Simulation summary

[r2SCAN] cubic Laves phase LaRh2: electron-phonon coupling constant λ = 0.323, mean free path le of conduction electrons at 300 K = 6.676 nm
[PBEsol] fluorite-type platinum dialuminide, +2.4% equibiaxial strain in (110): electron-phonon coupling constant λ = 0.428, mean free path le of conduction electrons at 300 K = 12.71 nm
[PBEsol] rock-salt scandium monosulfide, uniaxially strained by +0.75% along [110]: electron-phonon coupling constant λ = 0.790, mean free path le of conduction electrons at 300 K = 3.083 nm [experimental value: unstrained ScS (rocksalt, Fm-3m): electron–phonon coupling constant 0.61 (ceramic, by McMillan's formula, specific heat with McMillan formula)]
[r2SCAN] B2 WMo (Pm-3m): electron-phonon coupling constant λ = 0.345, mean free path le of conduction electrons at 300 K = 14.56 nm
[r2SCAN] CsCl-type ScRu: electron-phonon coupling constant λ = 0.367, mean free path le of conduction electrons at 300 K = 11.08 nm
[PBEsol] cubic V (vanadium) (Im-3m), uniaxially strained by +1% along [001] (remark: doubtful): electron-phonon coupling constant λ = 1.560 [experimental value: unstrained V (Im-3m): electron–phonon coupling constant 0.59 (empirical value)]
[r2SCAN] C15 SrPt2: electron-phonon coupling constant λ = 0.537, mean free path le of conduction electrons at 300 K = 5.796 nm
[r2SCAN] AlB2-type zirconium diboride, uniaxially strained by -0.8% along [11-20]: electron-phonon coupling constant λ = 0.126, mean free path le of conduction electrons at 300 K = 48.11 nm
[PBEsol] B2 RuGa (Pm-3m), at 1.5 GPa: electron-phonon coupling constant λ = 0.551, mean free path le of conduction electrons at 300 K = 5.760 nm
[PBEsol] CaF2-type PtGa2, +1% equibiaxial strain in (110): electron-phonon coupling constant λ = 0.663, mean free path le of conduction electrons at 300 K = 7.666 nm
[r2SCAN] Ag (silver), shear strain of +3% between the [001] and [110] directions: electron-phonon coupling constant λ = 0.140, mean free path le of conduction electrons at 300 K = 49.27 nm [experimental value: unstrained Ag (Fm-3m): electron–phonon coupling constant 0.11 (tunnelling)]
[PBEsol] body-centered cubic sodium, +1% equibiaxial strain in (110): electron-phonon coupling constant λ = 0.188, mean free path le of conduction electrons at 300 K = 37.53 nm [experimental value: unstrained Na (Im-3m): electron–phonon coupling constant 0.16 (recommended thermodynamic lambda)]
[r2SCAN] HfZn2 (Fd-3m), on the lattice of HfW2: electron-phonon coupling constant λ = 0.813, mean free path le of conduction electrons at 300 K = 1.867 nm
[r2SCAN] Ir (iridium), shear strain of +2.25% between the [001] and [110] directions: electron-phonon coupling constant λ = 0.437, mean free path le of conduction electrons at 300 K = 8.373 nm [experimental value: unstrained Ir (Fm-3m): electron–phonon coupling constant 0.34 (by McMillan's formula, from Tc and Debye temperature with mu* = 0.13)]
[r2SCAN] L12 Ni3Ge, P = 12 GPa (remark: doubtful): electron-phonon coupling constant λ = 0.109, mean free path le of conduction electrons at 300 K = 10.92 nm
[r2SCAN] Cu (Fm-3m), at 1.5 GPa: electron-phonon coupling constant λ = 0.123, mean free path le of conduction electrons at 300 K = 40.66 nm [experimental value: Cu (Fm-3m) at ambient pressure: electron–phonon coupling constant 0.08 (femtosecond pump-probe reflectivity)]
[PBEsol] Cu3Au-type ZrIr3: electron-phonon coupling constant λ = 0.394, mean free path le of conduction electrons at 300 K = 10.38 nm
[r2SCAN] Zr (Fm-3m): electron-phonon coupling constant λ = 1.313, mean free path le of conduction electrons at 300 K = 1.921 nm [experimental value: Zr (hcp, P63/mmc): electron–phonon coupling constant 0.41]
[r2SCAN] W (Im-3m): electron-phonon coupling constant λ = 0.257, mean free path le of conduction electrons at 300 K = 19.29 nm [experimental value: electron–phonon coupling constant 0.28 (empirical, from tunnelling, Tc and specific heat)]
[PBEsol] cubic PtSn2 intermetallic (Fm-3m), using the PtAl2 cell parameters: electron-phonon coupling constant λ = 0.331, mean free path le of conduction electrons at 300 K = 15.62 nm
[PBEsol] B2 AuZn (Pm-3m), at 20 GPa: electron-phonon coupling constant λ = 0.363, mean free path le of conduction electrons at 300 K = 17.98 nm
[PBEsol] rock-salt scandium arsenide (Fm-3m): electron-phonon coupling constant λ = 0.118, mean free path le of conduction electrons at 300 K = 27.67 nm
[r2SCAN] bcc potassium, -1.6% equibiaxial strain in (110): electron-phonon coupling constant λ = 0.094, mean free path le of conduction electrons at 300 K = 72.78 nm [experimental value: unstrained K (Im-3m): electron–phonon coupling constant 0.13 (empirical, from tunnelling, Tc and specific heat)]
[PBEsol] face-centered tetragonal indium, biaxially strained by +1.5% in the (110) plane, cell otherwise fixed: electron-phonon coupling constant λ = 1.036, mean free path le of conduction electrons at 300 K = 8.298 nm [experimental value: unstrained In (I4/mmm): electron–phonon coupling constant 0.8 (recommended thermodynamic lambda)]